Simulation summary

compound, symmetry, case, method, cell volume per atom [Å³ per atom], lab value
B1 CsBr, -, -, LDA, 44.1, -
VMnNi6, "Pmm2, no. 25", -, SevenNet-0 (machine-learned potential), 11.1, -
TaSi2, "I4/mmm, no. 139", -, r2SCAN, 14.5, TaSi2 (P6422): volume 14.47 Å³/atom (diffraction)
InGa5P3As3, "P3m1, no. 156", 1.5 GPa, PBE, 22.7, -
beta-AuCd, -, +2.4% (001) biaxial strain, r2SCAN, 19.0, unstrained AuCd (Pm-3m): volume 18.30 Å³/atom (diffraction)
Hf2W, Cmmm, -, PBEsol, 18.9, -
HfTi4S3Se7, "P3m1, no. 156", -, LDA, 19.7, -
RuCuAl4, "Cmmm, no. 65", -1.5% (100) biaxial strain, r2SCAN, 13.6, -
Ca6SnSiN2, "Fm-3m, no. 225", -, SCAN, 22.6, -
Pr4Ir7Ni3C4, "R-3m, no. 166", -, PBE, 14.9, -
WRu, P4/mmm, -, r2SCAN, 14.7, -
marcasite-type RuSb2, -, +1.5% (100) biaxial strain, PBE, 22.8, unstrained RuSb2 (Pnnm): volume 21.05 Å³/atom (diffraction)
PdNi2, "C2/c, no. 15", +0.8% (010) biaxial strain, PBEsol, 12.0, -
CoPdGe2, "P21, no. 4", -2% (001) biaxial strain, SevenNet-l3i5 (machine-learned potential), 14.5, -
V2O3, "R-3m, no. 166", -0.8% (0001) biaxial strain, PET-MAD-S 1.6 (machine-learned potential), 18.4, unstrained V2O3 (R-3c): volume 9.86 Å³/atom (diffraction)
RbNaLi2O2, Pmn21, +2.4% uniaxial strain along [001], PBEsol, 16.0, -